DFT results

## Bi4O4Cl3Br (Amm2, no. 38)
vdW-DF2 results
remark: doubtful: it includes the strain energy of another functional's geometry
enthalpy of formation: -1.31 eV per atom

## Pb2SnTiO6 (P4mm, no. 99)
r2SCAN meta-GGA results
hole effective mass (harmonic mean over directions): 0.700 m_0

## Sn (P63/mmc, no. 194), (11-20) in-plane biaxial strain of +0.8%
GFN1-xTB (tight binding) results
strain energy: 1.228 meV atom⁻¹
average in-plane stress (tensile positive): 0.695 GPa

## CaMn2As2O10 (Fddd, no. 70)
r2SCAN meta-GGA results
magnetization M: 0.40 μ_B/atom

## Na3VF7 (P4/mbm, no. 127)
PBE+U results
V/N: 14.0 Å³/atom

## Al3As2PO12 (C2, no. 5), uniaxial strain ∥ [001]: +0.8%
DFT (PBE) results
strain energy: 0.123 meV atom⁻¹
uniaxial stress (tension positive): 0.557 GPa

## W3MoSe8 (P63/mmc, no. 194)
PBE+D3(BJ) results
enthalpy of formation: -0.59 eV per atom

## CaAs2O6 (P-31m, no. 162)
PBE+D3(BJ) results
theoretical E_g (direct): 3.586 eV

## Mo2STe3 (P3m1, no. 156), (0001) in-plane biaxial strain of +1%
rev-vdW-DF2 results
V/N: 23.6 Å³/atom

## ZnCdTe2 (P-4m2), +1.2% biaxial strain in the (001) plane
PET-OMat-S (machine-learned potential) results
V/N: 33.1 Å³/atom

## Cd5ZnSe6 (R3, no. 146)
PET-MAD-S 1.6+D3(BJ) (machine-learned potential) results
V/N: 27.2 Å³/atom

## PdAu2In3 (Cmmm, no. 65), -3% (100) biaxial strain, out-of-plane dimension fixed
PET-OMAD-S (machine-learned potential) results
remark: doubtful: it relaxed to a cell whose proportions differ from the given one's by over 8%
strain energy: 23.30 meV atom⁻¹
average in-plane stress (tensile positive): -6.661 GPa

## Pb5Zr3Ti2O15 (R3m)
DFT (PBE) results
hole effective mass (harmonic mean over directions): 0.807 m_0

## SnS (Pnma, no. 62), -2.4% (010) biaxial strain, out-of-plane dimension fixed
GW (G0W0 from PBE) results
remark: doubtful: the k-points may have missed a band edge, or a crossing of bands
theoretical band gap: 0.76 eV
experiment: unstrained SnS (alpha-SnS, orthorhombic Pnma): band gap = 1.05 eV

## KGePBr2 (P-6m2, no. 187), under 1.5 GPa
DFT (PBE) results
DOS near E_F (about ±0.2 eV): 1.079 states/eV per atom

## MnP-type FeAs, +2.4% (010) biaxial strain, out-of-plane dimension fixed
DFT-LDA results
remark: doubtful: the smearing may have much effect on the result
max. atomic spin moment m_s: 1.085 μB
experiment: unstrained FeAs (MnP type, Pnma): ordered moment = 0.5 μB (for Fe, double-helical spin order)

## Ba2Mn2Sb2O (P63/mmc, no. 194)
PET-OMat-S (machine-learned potential) results
V/N: 29.1 Å³/atom
experiment: volume = 27.50 Å³/atom (diffraction)

## Ta2HfC3 (Immm)
PET-OMAD-S (machine-learned potential) results
shear modulus (VRH average): 162.1 GPa
Young's modulus (Voigt–Reuss–Hill average): 408.2 GPa
ν_H: 0.259
polycrystalline longitudinal elastic wave velocity v_l: 5.943 km/s
polycrystalline transverse sound velocity: 3.388 km/s
elastic Debye temperature θ_D: 499.6 K

## w-AlN, uniaxial strain ∥ [0001]: +2%
GW (G0W0 from LDA) results
theoretical band gap: 5.67 eV
experiment: unstrained AlN (P63mc): band gap = 6.02 eV

## ErRuNiSi2 (I-4m2, no. 119)
DFT (PBE) results
DOS near E_F (about ±0.2 eV): 1.063 states/eV per atom
spin polarisation in the vicinity of the Fermi level: -58.95 %
max. atomic spin moment m_s: 2.565 μB

## In2GaSb2As (P3m1, no. 156)
PET-OMat-S (machine-learned potential) results
B_0: 40 GPa

## Pt4GeSi3 (Pm, no. 6), uniaxial strain ∥ [010]: -1.6%
DFT (PBE) results
unit-cell parameter a: 5.749 angstrom
b-axis length: 3.590 angstrom
c-axis lattice parameter: 6.084 angstrom
ρ: 12.39 g/cm^3
mean distance to the closest neighbouring atom: 2.449 angstrom
d_min(Pt–first shell): 2.425 angstrom

## Fe4Ni (Fmmm, no. 69), (001) in-plane biaxial strain of +2%
DFT (PBE) results
DOS near E_F (about ±0.2 eV): 1.032 states/eV per atom
spin polarisation in the vicinity of the Fermi level: -3.87 %
max. atomic spin moment m_s: 2.503 μB

## Hf2ZrNb3N6 (P3m1, no. 156)
MACE-MPA-0 (machine-learned potential) results
remark: without LO-TO splitting
maximum zone-center phonon frequency (no LO-TO splitting): 490 cm^-1